First-principles data

Mo₄S₃Se₂Te₃ in Cm, No. 8, phosphorus-on-selenium substitution (site 1 of 2), 25% P-doped by PBE+D3(BJ) => length of lattice vector a 25.94 Å, unit-cell edge length b 3.308 Å, lattice parameter c 5.691 Å, avg. dopant–NN distance (3 neighbors) 2.430 Å, per-atom volume change ΔV/V_0 -2.156 %
KCaCO₃F in P6̄m2, No. 187 by DFT (PBE) => length of lattice vector a 5.153 Å, lattice parameter c 4.494 Å, ρ_calc 2.542 g/cm³, avg. NN distance r_NN 1.782 Å, separation of the closest pair of atoms 1.293 Å; vs observed: a = 5.101, c = 4.455 Å (295 K, diffraction)
ordered Zr₀.₂₅Ti₀.₇₅Si₂ in Cm, No. 8 by DFT (PBEsol) => length of lattice vector a 7.120 Å, unit-cell edge length b 7.165 Å, lattice parameter c 7.080 Å
L21 MnFe₂Al, cobalt-on-iron substitution, 1 out of 16 by DFT (PBEsol) (remark: not the ground state) => length of lattice vector a 5.602 Å, avg. dopant–NN distance (8 neighbors) 2.428 Å, per-atom volume change ΔV/V_0 0.101 %